Calculated properties

| Compound | Space group | System | Functional | Remark | Result | lab value |
|---|---|---|---|---|---|---|
| Sn4C3Ge | P3m1 | - | DFT (LDA) | - | density of states within about 0.2 eV of the Fermi level 0.230 states/eV per atom | - |
| quaternary Heusler CoFeRuSi | - | - | DFT (LDA) | - | volume 11.4 Å³ per atom | - |
| cinnabar-type HgSe | P3221 | cell parameters taken from HgS | GW (G₀W₀@PBE) | - | calculated band gap 0.99 eV | unstrained HgSe (F-43m): band gap = 0.0 eV (zero-gap material) |
| ordered PdSe0.5S1.5 | Pc | (001) plane strained biaxially by +0.8% | DFT-PBE | - | density of states within about 0.4 eV of the Fermi level 0.187 states/eV per atom | - |
| NbNaO2 | P3m1 | - | MACE-MPA-0 (machine-learned potential) | doubtful: it relaxed to a cell whose proportions differ from the given one's by over 8% | bulk modulus 119 GPa | - |
| Al5PAs3Sb | Cm | - | DFT-r2SCAN | - | mean distance from the Al site to its 4 nearest neighbours 2.485 Å | - |
| MgSiAs2 | I-42d | cell parameters taken from MgSiP2 | HSE06@PBE | - | calculated smallest direct gap 1.416 eV | unstrained MgSiAs2 (I-42d): band gap = 1.83 eV |
| BiSbTe3 | - | sheet | HSE06@PBE | - | calculated band gap 1.24 eV | - |
| SnZnS2 | P4mm | - | DFT-PBE | - | mean Fermi velocity 4.197 10⁵ m/s | - |
| rocksalt HfC | Fm-3m | under uniaxial strain of +0.5% in the [001] direction | AM05 | - | calculated band gap 0.00 eV | - |
| VWTaTiC2 | Pm | under uniaxial strain of +2.25% in the [100] direction | MACE-MPA-0 (machine-learned potential) | - | volume 12.7 Å³ per atom | - |
| AlSc2N3 | P-3m1 | - | DFT-HSE06 | - | calculated band gap 1.43 eV | - |
| Co2Sc | Fd-3m | - | DFT-PBEsol | - | density of states within about 0.2 eV of the Fermi level 1.280 states/eV per atom; spin polarisation near the Fermi level -26.99 %; shear modulus (Hill average) 61.75 GPa; Young's modulus (Hill average) 151.6 GPa; elastic constant C11 160.6 GPa; elastic constant C12 58.58 GPa | - |
| Ni2GeNb | Pmmn | - | DFT-PBE | - | density of states within about 0.2 eV of the Fermi level 0.923 states/eV per atom | - |
| MgGeO3 | R32 | +2.4% biaxial strain in the (0001) plane | SevenNet-l3i5 (machine-learned potential) | - | volume 10.4 Å³ per atom | unstrained MgGeO3 (C2/c): volume = 10.88 Å³/atom (293 K, diffraction) |
| L12 Pb3La | Pm-3m | - | DFT-PBEsol | doubtful | density of states within about 0.2 eV of the Fermi level 0.645 states/eV per atom; mean Fermi velocity 5.145 10⁵ m/s | - |
| WSnO5 | Pmn21 | - | DFT-PBE | - | longest distance from O to its first shell of neighbours 2.089 Å | - |
| AlN | - | under uniaxial strain of +2% in the [11-20] direction | DFT-PBE | without LO-TO splitting | top optical phonon 702 cm⁻¹ | AlN (F-43m): highest zone-centre phonon = 646 cm⁻¹ (film, infrared spectroscopic ellipsometry) |
| TlZnGd | P63/mmc | (0001) plane strained biaxially by +1.6% | DFT-r2SCAN | - | net moment 2.52 μB per atom | - |
| InCuO3 | R3m | under uniaxial strain of -2.4% in the [0001] direction | DFT-PBEsol | - | density of states within about 0.2 eV of the Fermi level 0.335 states/eV per atom; energy relative to the unstrained cell 3.274 meV/atom; uniaxial stress, positive in tension -4.061 GPa | - |
| Ga2NP | P3m1 | - | MACE-MPA-0 (machine-learned potential) | - | bulk modulus 82 GPa | - |
| TiTaO4 | Cmmm | -2% uniaxial strain along [010] | DFT-PBE | - | longest distance from Ti to its first shell of neighbours 2.023 Å; mean transverse strain 0.399 % | - |
| FeAuTe2 | Cm | under uniaxial strain of +4.5% in the [100] direction | SevenNet-0 (machine-learned potential) | - | volume 28.8 Å³ per atom | - |
| GeZrO3 | Amm2 | - | MS2 | - | calculated band gap 2.56 eV | - |
| AgBa2Sb | Fm-3m | biaxially strained by +1% in the (110) plane, cell otherwise fixed | DFT-PBE | doubtful: the gap is so narrow that the bands may be inverted | mean electron mass 0.15 electron masses | - |
| CrNb3Ti2N6 | P3m1 | under uniaxial strain of -1% in the [11-20] direction | DFT-PBEsol | - | mean transverse strain 0.308 % | - |
| InGaSeTe | P-6m2 | at 2 GPa | optB88-vdW | - | volume 29.5 Å³ per atom | - |
| AlIrRuTi | P4mm | +3% axial strain along [001] at fixed cross-section | DFT-PBEsol | - | uniaxial stress, positive in tension 11.81 GPa | - |
| ZrSiTe | P4/nmm | (100) plane strained biaxially by +1% | DFT-HSE06 | - | calculated band gap 0.00 eV | - |
| ordered Mg0.5Cd0.5Te | P-4m2 | under uniaxial strain of -2.4% in the [001] direction | PBE+D3(BJ) | - | lowest optical phonon at the zone centre (negative if imaginary) 37.19 cm⁻¹ | - |
| GeBiSbSe4 | - | sheet | DFT-PBEsol | doubtful | work function 5.62 eV | - |
| Fe2Si | P63/mmc | - | DFT-PBEsol | - | lattice constant a 3.951 Å; lattice constant c 4.801 Å; density 7.153 g/cm³; mean distance to the nearest neighbour 2.321 Å | Fe2Si (phase not stated): density = 7 g/cm³ |